How well do first-principles methods describe berthierite (FeSb2S4)?

Density
- calculated, r²SCAN: 4.54 g/cm³
- lab: 4.645 g/cm³ (berthierite, calculated from X-ray cell)
- lab: 4.64 g/cm³ (berthierite)
- lab: 4.66 g/cm³ (berthierite, calculated from cell data, X-ray cell)

Debye temperature
- calculated, optB86b-vdW: 298 K
- calculated, PBE0: 231 K
- calculated, r²SCAN: 250 K
- calculated, PBE+D3: 312 K
- calculated, GGA-PBEsol: 306 K
- calculated, optB88-vdW: 286 K
- calculated, LDA: 313 K
- calculated, r²SCANh: 243 K
- calculated, HSE: 228 K
- calculated, GGA-PBE: 273 K
- calculated, r²SCAN0: 242 K
- calculated, rVV10: 278 K
- calculated, rev-vdW-DF2: 295 K
- calculated, r²SCAN+D4: 266 K
- lab: 247 K (orthorhombic berthierite, ceramic, calorimetric, heat capacity below 6 K)

Formation energy
- calculated, HSE: -0.409 eV/atom
- calculated, GGA-PBEsol: -0.306 eV/atom
- calculated, vdW-DF3-opt2: -0.318 eV/atom
- calculated, GGA-PBE: -0.223 eV/atom
- calculated, rev-vdW-DF2: -0.308 eV/atom
- calculated, r²SCAN+rVV10, corrected for spin-orbit coupling: -0.354 eV/atom
- calculated, vdW-DF-cx: -0.319 eV/atom
- calculated, PBE0: -0.418 eV/atom
- calculated, r²SCAN+rVV10: -0.36 eV/atom
- calculated, r²SCAN: -0.342 eV/atom
- calculated, LAK: -0.351 eV/atom
- calculated, r²SCAN, corrected for spin-orbit coupling: -0.336 eV/atom
- calculated, r²SCAN+D4: -0.367 eV/atom
- calculated, LDA: -0.337 eV/atom
- lab: -256.2 kJ/mol, or -0.3793 eV/atom (formation enthalpy, 298.15 K, critical compilation of equilibrium and calorimetric data)